{"compound": "Zn2NBr(100) surface", "space_group": "Pna2_1, no. 33", "system": "film thickness 6.2 Å", "method": "SOGGA", "computed min. direct gap [eV]": 2.122, "experiment": "bulk Zn2NBr (Pna21): band gap = 3.28 eV"}
{"compound": "intermetallic Ba2Au4ZnGa3", "space_group": "C222, no. 21", "method": "hybrid DFT (HSE06)", "N(E) within ~0.4 eV of E_F [states/eV per atom]": 0.453}
{"compound": "Y5SbSe4", "space_group": "C2/m, no. 12", "system": "P_Se defect (site 2 of 2), 1 of 20 replaced", "method": "hybrid DFT (HSE06)", "N(E) within ~0.4 eV of E_F [states/eV per atom]": 0.407}
{"compound": "titanium germanide (Ti2Ge)", "space_group": "P4/nmm, no. 129", "system": "Mn_Ti defect (5-fold site), 1 of 16 replaced", "method": "AM05", "remark": "doubtful: it includes the strain energy of another functional's geometry", "substitution energy E_sub [eV]": 1.70}
{"compound": "intermetallic Ti2CrZn(110) surface", "space_group": "P4/mmm, no. 123", "system": "film thickness 8.7 Å", "method": "vdW-DF2", "vacuum work function [eV]": 3.94}
{"compound": "rock-salt HfN", "space_group": "Fm-3m", "method": "MS-PBEl", "N(E) within ~0.4 eV of E_F [states/eV per atom]": 0.293}
{"compound": "intermetallic TiCoAl2(11-20) surface", "space_group": "R3m, no. 160", "system": "film thickness 4.3 Å", "method": "DFT (PBEsol)", "computed band gap [eV]": 0.00}
{"compound": "gadolinium orthogallate", "space_group": "C2/m, no. 12", "method": "SevenNet-0 (machine-learned potential)", "E_form [eV atom⁻¹]": -2.57}
{"compound": "LiCuHPS4", "space_group": "P1, no. 1", "method": "DFT (PBEsol)", "Voigt–Reuss–Hill shear modulus [GPa]": 15.91, "Hill-averaged Young's modulus [GPa]": 40.93, "maximum phonon frequency at Γ (simulation cell) [cm⁻¹]": 1818, "Voigt-Reuss-Hill Poisson ratio ν_VRH": 0.286, "isotropic aggregate V_P [km s⁻¹]": 4.369, "speed of sound (shear waves, polycrystal) [km s⁻¹]": 2.393}
{"compound": "Mg2GaAlIn2O8", "space_group": "Cm", "method": "DFT (r2SCAN)", "electron effective mass [m0]": 0.28}
{"compound": "SiAsS", "system": "sheet", "method": "hybrid DFT (HSE06)", "a [angstrom]": 4.417, "cell length b [angstrom]": 5.855, "z_max − z_min of the atomic positions [angstrom]": 2.779}
{"compound": "Hf2Rh2Au", "space_group": "P4/mbm", "system": "(100) surface, 3.7 Å film", "method": "DFT (r2SCAN)", "N(E) within ~0.2 eV of E_F [states/eV per atom]": 0.856}